First-principles data

| compound | space group | system | method | calculated Eg (direct) [eV] | measured |
|---|---|---|---|---|---|
| Mo2SSeTe2 | P3m1 | - | HSE06@PBE | 1.379 | - |
| cubic CsI | - | (110) plane strained biaxially by -3.6% | GW (G₀W₀@LDA) | 5.580 | unstrained CsI (Pm-3m): band gap 6.4 eV |
| MgCdTe₂ | P4̄m2 | - | PBE | 1.406 | - |
| ZrO₂ | C2/m | - | PBE | 4.581 | ZrO2 (monoclinic, P21/c): smallest direct gap 5.3 eV (electron energy loss spectroscopy) |
| rock-salt CaO | Fm-3m | at 6 GPa | HSE06@PBE | 6.004 | CaO (Fm-3m) at ambient pressure: smallest direct gap 7.08 eV (assigned to Γ though others put the least direct gap at X, at an unstated temperature) |
| CdHgBe2S4 | P3m1 | - | LAK | 1.841 | - |
| WMoSSe₃ | Cm | - | PBE | 1.269 | - |
| Hf₃ZrS₄Se₄ | P3m1 | - | PBE | 0.668 | - |